Calculated properties

Experimentally, BN (hexagonal, AA' stacking, P63/mmc) has a highest zone-centre phonon of 1366 cm⁻¹ (Raman spectroscopy). revPBE+D3 gives w-BN (P63mc) (remark: without LO-TO splitting) a highest Γ-point phonon frequency of 1126 cm-1. As measured, unstrained SrTiO3 (cubic perovskite, Pm-3m) has a highest zone-centre phonon of 546 cm⁻¹ (earlier experimental reports). PET-OMat-S (machine-learned potential) predicts that cubic STO (+3% uniaxial strain along [001]) (remark: without LO-TO splitting) has a highest Γ-point phonon frequency of 509 cm-1. GGA-PBEsol predicts that cubic lithium bismuthide (-1.2% biaxial strain in the (001) plane) (remark: without LO-TO splitting) has a highest Γ-point phonon frequency of 328 cm-1. MACE-MPA-0 (machine-learned potential) gives fluorite-type PtSn2 (remark: without LO-TO splitting) a highest Γ-point phonon frequency of 124 cm-1. GGA-PBE gives NbMoN2 (P-6m2) (remark: without LO-TO splitting) a highest Γ-point phonon frequency of 564 cm-1. In experiments on GaAs (P63mc), the highest zone-centre phonon is 267 cm⁻¹ (nanostructure, Raman scattering at room temperature). GGA-PBEsol predicts that gallium(III) arsenide (P63mc) (on the lattice of GaP) (remark: without LO-TO splitting) has a highest Γ-point phonon frequency of 303 cm-1. GGA-PBEsol gives BST50 (Amm2) (+1% biaxial strain in the (001) plane) (remark: without LO-TO splitting) a highest Γ-point phonon frequency of 688 cm-1. GGA-PBEsol gives AlGa2InSb4 (Pmm2) (at 6 GPa) (remark: without LO-TO splitting) a highest Γ-point phonon frequency of 353 cm-1. PET-OMAD-S (machine-learned potential) gives AsPS4 (I-4) (remark: without LO-TO splitting) a highest Γ-point phonon frequency of 506 cm-1. In experiments on Si0.5Ge0.5 (diamond-type random alloy, Fd-3m), the highest zone-centre phonon is 490 cm⁻¹ (film, 300 K, Raman scattering). Tersoff (force field) predicts that 2H-GeSi (-1.2% uniaxial strain along [11-20]) (remark: without LO-TO splitting) has a highest Γ-point phonon frequency of 455 cm-1. Experimentally, InN (F-43m) has a highest zone-centre phonon of 457 cm⁻¹ (film, Raman scattering). MACE-MPA-0 (machine-learned potential) predicts that indium(III) nitride (F-43m) (remark: without LO-TO splitting) has a highest Γ-point phonon frequency of 437 cm-1. PBEsol+U gives MgO2Zn (R-3m) (remark: without LO-TO splitting) a highest Γ-point phonon frequency of 537 cm-1. As measured, InSe (P63/mmc) has a highest zone-centre phonon of 227 cm⁻¹ (micro-Raman at room temperature). PBEsol+D3(BJ) predicts that β-indium monoselenide (remark: without LO-TO splitting) has a highest Γ-point phonon frequency of 237 cm-1. GGA-PBE gives B2 CoGa (Pm-3m) (+1% biaxial strain in the (110) plane) (remark: without LO-TO splitting) a highest Γ-point phonon frequency of 234 cm-1. PET-MAD-S 1.6+D3(BJ) (machine-learned potential) predicts that AlBNAs (P-6m2) (remark: without LO-TO splitting) has a highest Γ-point phonon frequency of 952 cm-1. RPBE predicts that nickel disilicide (Fm-3m) (remark: without LO-TO splitting) has a highest Γ-point phonon frequency of 307 cm-1.